First-principles data

Compound; Symmetry; measured; Functional; Remark; Result
ThTiI₆; R-3; -; r2SCAN+rVV10; the magnetic order is undecided; magnetization M 0.25 μB/atom
K₂CrSe₂; Immm; -; PBE; -; volume 28.9 A^3/atom
Cs2MgSn; Cmcm; -; HSE06; -; magnetization M 0.00 μB/atom
FeF₂ (iron difluoride); P-3m1; FeF2 (P42/mnm): formation enthalpy = -2.438 eV/atom (298.15 K); r2SCAN+rVV10; -; ΔEf -2.26 eV/atom
Cr₂TiO₅; Cc; -; r2SCAN+U; -; "maximum atomic magnetic moment μ_max 2.40 Bohr magnetons; saturation magnetisation μ_0M_s 0.00 T; energy by which FM order is favored over the best competing order -13 meV per magnetic atom"
NiAuSnBi; P2₁/m; -; r2SCAN; -; volume 21.0 A^3/atom
LiFe2F6; P312; -; r2SCAN+U; -; "crystal density 3.74 g/cm^3; formation energy with respect to competing phases 63 meV atom⁻¹"
PtICl; C2/c; -; r2SCAN+D4; -; magnetization M 0.00 μB/atom
Mn₂Co₃NiSi₂; Pn-3m; -; r2SCAN; -; "crystal density 7.49 g/cm^3; formation energy with respect to competing phases 4 meV atom⁻¹; E_coh 4.82 eV/atom; Fermi-level density of states 0.16 per eV per atom"
Mn₂SiO₄ (dimanganese silicate); Fddd; Mn2SiO4 (orthorhombic, Pnma): ordered moment = 5 μB (for Mn, 4.2 K); r2SCAN+U; -; "maximum atomic magnetic moment μ_max 4.15 Bohr magnetons; saturation magnetisation μ_0M_s 0.00 T; energy by which FM order is favored over the best competing order -37 meV per magnetic atom"
NaBeAs; P4/nmm; NaBeAs (P63/mmc): volume = 18.85 Å³/atom (diffraction); r2SCAN; -; volume 17.2 A^3/atom
Sr₂MnAlAsO₃; P4/nmm; -; r2SCAN; -; volume 15.2 A^3/atom